DFT results

r²SCAN gives CMoNNb [#160] (P = 5 GPa) an a-axis lattice constant of 3.116 Å, a unit cell dimension c of 15.18 Å, a density ρ of 8.385 g/cm3, a nearest-neighbor distance averaged over all atoms of 2.132 Å, a shortest C–neighbor distance in the first coordination shell of 2.072 Å and a maximum first-shell bond length around carbon of 2.180 Å.

GGA-PBEsol predicts that GeMn2 [#139] has an a-axis lattice constant of 3.516 Å, a unit cell dimension c of 12.30 Å, a density ρ of 7.971 g/cm3, a nearest-neighbor distance averaged over all atoms of 2.434 Å and an average bond length from Mn to its 9 closest atoms of 2.531 Å.

GGA-PBEsol gives AlBN2 [#115] an a-axis lattice constant of 2.795 Å, a unit cell dimension c of 4.128 Å, a density ρ of 3.388 g/cm3 and a nearest-neighbor distance averaged over all atoms of 1.693 Å.

HSE gives Cd2Cs2Po2S [#12] an a-axis lattice constant of 15.05 Å, a lattice parameter b of 4.780 Å, a unit cell dimension c of 9.216 Å, a density ρ of 5.545 g/cm3, a nearest-neighbor distance averaged over all atoms of 2.905 Å and a β (conventional cell) of 121.8 deg.

r²SCAN predicts that Cd2HgTe3 [P-4m2] has an a-axis lattice constant of 4.646 Å, a unit cell dimension c of 19.65 Å, a density ρ of 6.330 g/cm3 and a nearest-neighbor distance averaged over all atoms of 2.840 Å.

r²SCAN gives B2CrV [#38] (P = 5 GPa) an a-axis lattice constant of 2.911 Å, a lattice parameter b of 2.954 Å, a unit cell dimension c of 7.851 Å, a density ρ of 6.128 g/cm3, a nearest-neighbor distance averaged over all atoms of 1.970 Å and a shortest V–neighbor distance in the first coordination shell of 2.178 Å.

r²SCAN+D3(BJ) gives AlSiS [R-3m] (-0.75% biaxial strain in the (0001) plane) an a-axis lattice constant of 3.661 Å, a unit cell dimension c of 32.61 Å, a density ρ of 2.294 g/cm3, a nearest-neighbor distance averaged over all atoms of 2.313 Å, a shortest Al–neighbor distance in the first coordination shell of 2.326 Å and a maximum first-shell bond length around aluminum of 2.419 Å.

r²SCAN gives ordered Sn0.5Ge0.25Si0.25 [#42] (-0.5% equibiaxial strain in (100)) an a-axis lattice constant of 4.257 Å, a lattice parameter b of 10.97 Å, a unit cell dimension c of 10.01 Å, a density ρ of 4.803 g/cm3, a nearest-neighbor distance averaged over all atoms of 2.543 Å and a shortest Si–neighbor distance in the first coordination shell of 2.472 Å.

GGA-PBEsol gives Al4GeIr5 [#123] an a-axis lattice constant of 2.935 Å, a density ρ of 13.93 g/cm3, a nearest-neighbor distance averaged over all atoms of 2.599 Å, a shortest Al–neighbor distance in the first coordination shell of 2.581 Å and a maximum first-shell bond length around aluminum of 3.264 Å.

GGA-PBEsol predicts that CN3VW3 [#156] has an a-axis lattice constant of 2.840 Å, a unit cell dimension c of 11.17 Å, a density ρ of 13.98 g/cm3 and a nearest-neighbor distance averaged over all atoms of 2.143 Å.

GGA-PBEsol gives Sb2Se5 (antimony pentaselenide) [#43] an a-axis lattice constant of 13.36 Å, a lattice parameter b of 30.06 Å, a unit cell dimension c of 5.335 Å, a density ρ of 3.957 g/cm3 and a nearest-neighbor distance averaged over all atoms of 2.500 Å.

r²SCAN predicts that AuCuIn2Te4 [#82] has an a-axis lattice constant of 6.329 Å, a unit cell dimension c of 12.69 Å, a density ρ of 6.535 g/cm3 and a nearest-neighbor distance averaged over all atoms of 2.666 Å.

HSE gives Mg3Cd3Se5Te [P3m1] an a-axis lattice constant of 4.340 Å, a unit cell dimension c of 21.10 Å, a density ρ of 4.500 g/cm3, a nearest-neighbor distance averaged over all atoms of 2.623 Å, a shortest Se–neighbor distance in the first coordination shell of 2.579 Å and a maximum first-shell bond length around selenium of 2.664 Å.

GGA-PBEsol gives AsFe5Si [#123] (-3% equibiaxial strain in (001)) an a-axis lattice constant of 3.593 Å, a unit cell dimension c of 6.441 Å, a density ρ of 7.635 g/cm3, a nearest-neighbor distance averaged over all atoms of 2.397 Å, a shortest Si–neighbor distance in the first coordination shell of 2.450 Å and a maximum first-shell bond length around silicon of 2.540 Å.

r²SCAN predicts that RuTiV2 [#216] (P = 3 GPa) has an a-axis lattice constant of 6.018 Å, a density ρ of 7.644 g/cm3, a nearest-neighbor distance averaged over all atoms of 2.606 Å, a shortest V–neighbor distance in the first coordination shell of 2.606 Å, a maximum first-shell bond length around vanadium of 2.606 Å and a ΔV/V of -1.387 %.

r²SCAN predicts that AlB2N3 [#44] (-1.5% [010] uniaxial strain) has an a-axis lattice constant of 2.723 Å, a lattice parameter b of 8.053 Å, a unit cell dimension c of 3.939 Å, a density ρ of 3.484 g/cm3, a nearest-neighbor distance averaged over all atoms of 1.605 Å and a shortest Al–neighbor distance in the first coordination shell of 1.817 Å.

r²SCAN predicts that CdCl6InRb [#149] has an a-axis lattice constant of 6.712 Å, a unit cell dimension c of 7.309 Å, a density ρ of 3.060 g/cm3 and a nearest-neighbor distance averaged over all atoms of 2.633 Å.

r²SCAN predicts that B2HfRu2 [#139] has an a-axis lattice constant of 3.732 Å, a unit cell dimension c of 8.629 Å, a density ρ of 11.12 g/cm3, a nearest-neighbor distance averaged over all atoms of 2.202 Å, a shortest Hf–neighbor distance in the first coordination shell of 2.801 Å and a maximum first-shell bond length around hafnium of 2.852 Å.

HSE gives F4SbTl [#5] (-1% equibiaxial strain in (001)) an a-axis lattice constant of 7.788 Å, a lattice parameter b of 5.194 Å, a unit cell dimension c of 6.632 Å, a density ρ of 5.162 g/cm3, a nearest-neighbor distance averaged over all atoms of 2.113 Å and a shortest F–neighbor distance in the first coordination shell of 1.944 Å.

Experiment gives unstrained ZnS (wurtzite 2H, P63mc) a density of 4.09 g/cm³ (X-ray density). Experiment gives unstrained ZnS (wurtzite, P63mc) a = 3.85, c = 6.29 Å. r²SCAN gives wurtzite ZnS [P63mc] (+2.4% uniaxial strain along [11-20]) an a-axis lattice constant of 3.799 Å, a unit cell dimension c of 6.217 Å, a density ρ of 4.096 g/cm3, a nearest-neighbor distance averaged over all atoms of 2.336 Å, a shortest S–neighbor distance in the first coordination shell of 2.336 Å and a maximum first-shell bond length around sulfur of 2.346 Å.

r²SCAN predicts that Br3Fr2I2Li3 [#12] has an a-axis lattice constant of 16.43 Å, a lattice parameter b of 4.657 Å, a unit cell dimension c of 10.38 Å, a density ρ of 4.467 g/cm3, a nearest-neighbor distance averaged over all atoms of 2.836 Å and a β (conventional cell) of 115.9 deg.

HSE predicts that Cd4HgTe6Zn [#156] has an a-axis lattice constant of 4.584 Å, a unit cell dimension c of 22.62 Å, a density ρ of 5.975 g/cm3 and a nearest-neighbor distance averaged over all atoms of 2.796 Å.

r²SCAN gives AlAsIn2P2 [#156] an a-axis lattice constant of 4.122 Å, a unit cell dimension c of 10.09 Å, a density ρ of 4.403 g/cm3, a nearest-neighbor distance averaged over all atoms of 2.472 Å, a shortest In–neighbor distance in the first coordination shell of 2.540 Å and a maximum first-shell bond length around indium of 2.646 Å.

r²SCAN gives Cu2HgSe2SnTe2 [#42] (-0.5% [010] uniaxial strain) an a-axis lattice constant of 8.537 Å, a lattice parameter b of 8.599 Å, a unit cell dimension c of 11.94 Å, a density ρ of 6.512 g/cm3, a nearest-neighbor distance averaged over all atoms of 2.531 Å and a shortest Cu–neighbor distance in the first coordination shell of 2.447 Å.

r²SCAN predicts that AgCoCuTi [#99] (P = 2 GPa) has an a-axis lattice constant of 3.016 Å, a unit cell dimension c of 5.977 Å, a density ρ of 8.497 g/cm3, a nearest-neighbor distance averaged over all atoms of 2.520 Å, a shortest Ti–neighbor distance in the first coordination shell of 2.412 Å and a maximum first-shell bond length around titanium of 3.102 Å.

Experimentally, BaMgF4 (Cmc21) has a = 4.119, b = 14.463, c = 5.811 Å (10 K, diffraction, on the paper's own axes) and a density of 4.539 g/cm³ (orthorhombic, 293 K, X-ray density). r²SCAN gives BaMgF4 [Cmc21] an a-axis lattice constant of 4.124 Å, a lattice parameter b of 14.48 Å, a unit cell dimension c of 5.820 Å, a density ρ of 4.542 g/cm3 and a nearest-neighbor distance averaged over all atoms of 2.077 Å.

r²SCAN+D3(BJ) predicts that Hf2TiS2Se4 [P3m1] (-3% biaxial strain in the (0001) plane) has an a-axis lattice constant of 3.536 Å, a unit cell dimension c of 18.37 Å, a density ρ of 6.551 g/cm3, a nearest-neighbor distance averaged over all atoms of 2.563 Å, a shortest S–neighbor distance in the first coordination shell of 2.519 Å and a maximum first-shell bond length around sulfur of 2.521 Å.

r²SCAN predicts that Al6AsP5 [#115] (+0.8% [001] uniaxial strain) has an a-axis lattice constant of 3.885 Å, a unit cell dimension c of 16.64 Å, a density ρ of 2.591 g/cm3, a nearest-neighbor distance averaged over all atoms of 2.382 Å, a shortest As–neighbor distance in the first coordination shell of 2.433 Å and a maximum first-shell bond length around arsenic of 2.433 Å.

Measurements on CuO (tenorite, C2/c) find a density of 6450 kg/m³. r²SCAN predicts that CuO (cupric oxide) [#131] has an a-axis lattice constant of 2.895 Å, a unit cell dimension c of 5.122 Å, a density ρ of 6.153 g/cm3, a nearest-neighbor distance averaged over all atoms of 1.933 Å, a shortest O–neighbor distance in the first coordination shell of 1.933 Å and a maximum first-shell bond length around oxygen of 1.933 Å.

GGA-PBEsol gives Ga2Al2N3P [P3m1] (+0.8% uniaxial strain along [1-100]) an a-axis lattice constant of 3.306 Å, a unit cell dimension c of 10.93 Å, a density ρ of 4.295 g/cm3, a nearest-neighbor distance averaged over all atoms of 1.982 Å, a shortest P–neighbor distance in the first coordination shell of 2.210 Å and a maximum first-shell bond length around phosphorus of 2.378 Å.

r²SCAN gives AlCo3Mn2 [#65] (+1.5% equibiaxial strain in (100)) an a-axis lattice constant of 3.961 Å, a lattice parameter b of 12.17 Å, a unit cell dimension c of 2.898 Å, a density ρ of 7.455 g/cm3, a nearest-neighbor distance averaged over all atoms of 2.454 Å and a shortest Al–neighbor distance in the first coordination shell of 2.454 Å.

Experiment gives unstrained GeTe (R3m) a density of 6.14 g/cm³. Experiment gives unstrained GeTe (rhombohedral, R3m) a = 4.17, c = 10.71 Å. r²SCAN gives alpha-GeTe [R3m] (+1% uniaxial strain along [11-20]) an a-axis lattice constant of 4.190 Å, a unit cell dimension c of 10.99 Å, a density ρ of 5.934 g/cm3, a nearest-neighbor distance averaged over all atoms of 2.808 Å, a shortest Ge–neighbor distance in the first coordination shell of 2.808 Å and a maximum first-shell bond length around germanium of 3.301 Å.